DFT results

Formula, Symmetry, Case, lab value, Theory, Remark, Result
NbPtAg3Pd, Pm, Amm2 order, -, DFT (r2SCAN), -, density of states within about 0.4 eV of the Fermi level 0.544 states/eV per atom; energy relative to the Pm order -5.361 meV/atom
BaSr3S4, P4/mmm, -, -, MS0, -, hole mass (harmonic mean over directions) 0.614 m_e
Ba₃W₂O₉, #166, -, Ba3W2O9 (R-3c): volume 14.77 Å³/atom (diffraction), DFT (r2SCAN), -, volume 14 Å³ per atom
Ti₂CrMo, #123, same cell size and shape as V₂CrMo, -, hybrid DFT (HSE06), -, net magnetic moment 0.7 μB per atom
Nb3B2, P4/mbm, -, -, hybrid DFT (HSE06), -, volume 13 Å³ per atom
Ru2FeAl, Fm-3m, -1.6% biaxial strain in the (110) plane, -, DFT (PBEsol), not the ground state, calculated band gap 0.0 eV
Nb₃Si₂, #127, -, -, MN15-L, -, calculated band gap 0.0 eV
Zr₄Fe₇Ge₆, #229, (001) in-plane biaxial strain of +1.5%, -, PBEsol+DMFT, -, largest lasting moment of a d shell in the paramagnet 1.134 μB; largest instantaneous moment of a d shell 2.052 μB; mass enhancement of the quasiparticles 2.458
bcc vanadium metal, -, +1.5% [111] uniaxial strain, unstrained V (Im-3m): volume 13.86 Å³/atom (diffraction), hybrid DFT (HSE06), -, volume 13 Å³ per atom
SnGeSTe, #6, +1.5% [010] uniaxial strain, -, TM, -, hole mass (harmonic mean over directions) 0.257 m_e
YPd₅Al₄, #123, same cell size and shape as ScPd₅Al₄, -, PET-OMat-S (machine-learned potential), -, elastic constant C44 66.79 GPa; Poisson's ratio (Hill average) 0.352; longitudinal speed of sound in a polycrystal 5.232 km/s; transverse speed of sound in a polycrystal 2.501 km/s; elastic Debye temperature 337.6 K
Pt₃In, #139, +2.4% [110] uniaxial strain, unstrained Pt3In (Pm-3m): volume 15.86 Å³/atom (diffraction), DFT-LDA, -, volume 16 Å³ per atom
PdHgF₆, #148, -, -, SevenNet-l3i5+D3(BJ) (machine-learned potential), -, shear modulus (Hill average) 11.01 GPa; Young's modulus (Hill average) 29.77 GPa; elastic constant C11 46.90 GPa; elastic constant C12 21.93 GPa; elastic constant C13 29.07 GPa; elastic constant C33 50.35 GPa
CaS₂O₅, #15, -, -, hybrid DFT (HSE06), -, calculated smallest direct gap 5.455 eV
Ag₃GeF₇, #160, -, -, PET-MAD-S 1.6 (machine-learned potential), -, bulk modulus 65 GPa
Ti2Ru4Ni2B, I4/mmm, -, -, hybrid DFT (HSE06), -, density of states within about 0.2 eV of the Fermi level 0.331 states/eV per atom